In experiments on CoF2 (P42/mnm), the volume is 11.68 Å³/atom (diffraction). r2SCAN+rVV10 gives rutile CoF2 an average volume per atom of 11.4 Å^3/atom. In experiments on Sr2NiWO6 (I4/m), the volume is 12.22 Å³/atom (diffraction). r2SCAN predicts that Sr2NiWO6 (I4/m) (remark: not the ground state) has an average volume per atom of 12.2 Å^3/atom. PET-MAD-S 1.6 (machine-learned potential) gives rock-salt NbC (+0.8% isotropic strain within the (001) plane) a strain energy Es of 2.222 meV per atom and a half-trace of the in-plane stress tensor (compression negative) of 4.048 GPa. r2SCAN gives a freestanding sheet of Nb2MoReSeS7 (remark: doubtful) a work function of 5.57 eV. Experiment gives BaMnSb2 (I4/mmm) an ordered moment of 3.95 μB (for Mn, at 4 K, by neutron diffraction, on a single crystal). PBE predicts that BaMnSb2 (I4/mmm) has a maximum local spin moment of 4.181 μB. PBEsol predicts that TiSiC2 (P63mc) has a calculated smallest direct gap of 1.001 eV. r2SCAN gives TiSiO4 (Imm2) (external pressure of 7.5 GPa) an average volume per atom of 16.1 Å^3/atom. PBEsol predicts that IrMoO5 (Amm2) (-2.4% isotropic strain within the (001) plane) has an average volume per atom of 12.4 Å^3/atom. Measurements on VO2 (P42/mnm) find a volume of 9.77 Å³/atom (diffraction). PBEsol gives VO2(R) an average volume per atom of 9.6 Å^3/atom. PBEsol gives WMoS2Te2 (P-6m2) (at 4 GPa) (remark: doubtful: the gap is so narrow that the bands may be crossed or inverted) a calculated smallest direct gap of 0.532 eV. In the lab, unstrained SiO2 (quartz, P3121) shows a band gap of 9.3 eV (single crystal, 298 K, indirect). HSE06@PBE gives orthorhombic tridymite (SiO2) (C2221) (+2% strain along [010], no Poisson relaxation) a calculated Eg of 7.29 eV. PET-MAD-S 1.6 (machine-learned potential) gives B3AlP3Sb (Amm2) a GH of 77.57 GPa, a polycrystalline Young's modulus (Hill) of 191.0 GPa, a Voigt-Reuss-Hill Poisson ratio ν_VRH of 0.231, an estimated Vickers hardness (empirical correlation) of 11.71 GPa, an aggregate compressional wave velocity VP of 7.690 km s⁻¹ and an aggregate shear-wave velocity VS of 4.547 km s⁻¹. TPSS predicts that MoIrCoNi (Pmmm) has an average volume per atom of 12.6 Å^3/atom. PBE predicts that RuRhCo2 (C2/m) has a net spin moment of 0.75 μ_B/atom. SevenNet-l3i5 (machine-learned potential) predicts that TaO2 (P63/mmc) (remark: doubtful: it includes the strain energy of another functional's geometry) has a ΔEf of -2.26 eV atom⁻¹. mBJ gives clinoenstatite (MgSiO3) (+1.6% biaxial strain in (010), no Poisson relaxation) a conduction-band effective mass of 0.49 m₀. PBE predicts that AlGa2P2As (Imm2) has a lowest zone-centre optic mode frequency (negative when imaginary) of 84.14 cm⁻¹. SevenNet-l3i5+D3(BJ) (machine-learned potential) predicts that InAlO3 (R32) has an average volume per atom of 10.7 Å^3/atom. PET-OMat-S (machine-learned potential) predicts that SrAl3Ga (Cmme) has a ΔEf of -0.28 eV atom⁻¹. MACE-MPA-0 (machine-learned potential) gives Fe7Pt (Im-3m) an aggregate compressional wave velocity VP of 5.705 km s⁻¹, an aggregate shear-wave velocity VS of 2.879 km s⁻¹ and a Debye temperature ΘD from the average sound velocity of 413.6 K. Experiment gives ZnO (P63mc) a volume of 11.80 Å³/atom (diffraction). MACE-MPA-0+D3(BJ) (machine-learned potential) gives B3 ZnO an average volume per atom of 12.2 Å^3/atom. LDA predicts that ordered Zn0.25Cd0.75O (P-43m) (-0.5% isotropic strain within the (111) plane) has an average volume per atom of 14.5 Å^3/atom. PBE gives In5AlN4P2 (Cm) (+3.6% uniaxial strain along [100]) a calculated Eg of 0.00 eV. PBE predicts that monoclinic CoSb2 (P21/c) has an average volume per atom of 20.4 Å^3/atom.